First-principles data

1. cubic BAs, external pressure of 12 GPa: PBE0 computed bandgap 2.5 eV; vs measured: BAs (zincblende, F-43m) at ambient pressure: band gap = 1.82 eV
2. BaAgSb (P63/mmc): B3PW91 computed bandgap 0.7 eV
3. cubic K3Bi (Fm-3m), on the lattice of K3Sb: HSE06@PBE computed bandgap 0.9 eV
4. zinc blende ZnS: GW (G0W0@PBE) computed bandgap 3.4 eV; vs measured: band gap = 3.7 eV (295 K, optical transmission)
5. InScN2 (P-4m2), on the lattice of InGaN2: PW91+SOC computed bandgap 1.5 eV
6. β-CoAl, -1.5% biaxial strain parallel to (001), zero out-of-plane strain: rVV10 computed bandgap 0.0 eV; vs measured: unstrained CoAl (Pm-3m): band gap = 0 eV (metallic, no gap)
7. SrC2 (I4/mmm), on the lattice of CaC2: HSE06@PBE computed bandgap 2.3 eV
8. rutile SnO2, under uniaxial strain of -1% in the [001] direction: r²SCAN computed bandgap 1.7 eV; vs measured: unstrained SnO2 (P42/mnm): band gap = 3.6 eV (bulk)
9. griceite (LiF), +2% biaxial strain parallel to (111), zero out-of-plane strain: PBEsol0 computed bandgap 11.7 eV; vs measured: unstrained LiF (Fm-3m): optical gap = 12.6 eV (lowest exciton)
10. zinc blende InP (F-43m): PBEsol+D3(BJ) computed bandgap 0.7 eV; vs measured: band gap = 1.35 eV (sphalerite, at Γ)
11. wurtzite AlN (P63mc), at 10 GPa: PBE0 computed bandgap 6.7 eV; vs measured: AlN (wurtzite, P63mc) at ambient pressure: band gap = 6.2 eV (298 K)
12. BeTe (F-43m): GGA-PBEsol computed bandgap 1.8 eV; vs measured: band gap = 2.7 eV (zincblende)
13. trigonal SiGe (P-3m1), (0001) plane strained biaxially by +2%: GFN1-xTB (tight binding) computed bandgap 0.0 eV; vs measured: Si0.5Ge0.5 (alloy, amorphous): optical gap = 1.43 eV (film, hydrogenated a-Si,Ge:H, about 50 at.% Ge, magnetron sputtered, Tauc plot)
14. B2 AuZn, under uniaxial strain of +0.5% in the [111] direction: GGA-PBEsol computed bandgap 0.0 eV; vs measured: unstrained AuZn (CsCl type, Pm-3m): band gap = 0 eV (a metal, no gap)
15. NaCl-type BaS: HSE06@PBE computed bandgap 3.0 eV; vs measured: band gap = 3.78 eV
16. tetragonal In2NSb (P-4m2): TPSS computed bandgap 0.0 eV
17. trigonal Zn2SSe (P3m1), (0001) plane strained biaxially by -0.5%: HSE06@PBE computed bandgap 2.6 eV
18. orthorhombic CdSe (Cmc21): GGA-PBE computed bandgap 0.5 eV; vs measured: CdSe (phase not stated): band gap = 1.74 eV (direct, approximate)
19. cubic perovskite CsCdBr3: GGA-PBEsol computed bandgap 0.7 eV; vs measured: CsCdBr3 (P63/mmc): optical gap = 4.1 eV (experimental value quoted from earlier work)
20. cubic Hg2S (Pn-3m): r²SCAN computed bandgap 0.0 eV
21. cubic ScAuSi (F-43m): HSE computed bandgap 1.0 eV
22. rhombohedral W5Mo3 (R32): GGA-PBE computed bandgap 0.0 eV
23. rhombohedral Ba2AsCl (R-3m): HSE06@PBE computed bandgap 1.7 eV
24. rhombohedral Al4C3 (R-3m): GGA-PBE computed bandgap 1.3 eV; vs measured: band gap = 2.3 eV (single crystal, optical absorption)
25. tetragonal Ta3NbC4 (P4/mmm): revPBE computed bandgap 0.0 eV
26. orthorhombic Ga3NP2 (Imm2): HSE06@PBE computed bandgap 1.1 eV
27. trigonal ScYAlN3 (P3m1): GW (G0W0@PBE) computed bandgap 1.0 eV
28. RuSe2 (Pa-3): PBE0@PBE computed bandgap 1.6 eV; vs measured: optical gap = 1.0 eV (298 K)
29. rutile GeO2 (P42/mnm), (001) plane strained biaxially by -1.5%: HSE03 computed bandgap 3.5 eV; vs measured: unstrained GeO2 (rutile, P42/mnm): band gap = 4.6 eV
30. 4H-Ag (P63/mmc), external pressure of 7.5 GPa: SCC-DFTB (tight binding) computed bandgap 0.0 eV; vs measured: Ag (phase not stated) at ambient pressure: band gap = 0 eV (a metal, no gap)
31. alpha-quartz SiO2 (P3121), -1.5% biaxial strain in the (0001) plane: HSE06@PBE computed bandgap 7.8 eV; vs measured: unstrained SiO2 (quartz, P3121): band gap = 9.0 eV (approximate)
32. tetragonal Sr2SeS (P4/mmm): r2SCANh computed bandgap 3.3 eV